Calculated properties

According to PET-OMat (a learned potential that was trained on PBE), at its own relaxed structure and not DFT's, cotunnite-type SnCl2 (space group Pnma) has a volume of 31 Å³/atom. In the lab, it shows a volume of 26.49 Å³/atom (diffraction). At the LAK level, claudetite (As2O3) (space group P21/c) shows a volume of 17 Å³/atom. Measurements on it find a volume of 15.30 Å³/atom (diffraction). According to MS2, NaSb (space group No. 14) has a volume of 29 Å³/atom. As measured, it has a volume of 29.80 Å³/atom (diffraction). At the BLYP level, AlGeNd (space group No. 109) shows a volume of 24 Å³/atom.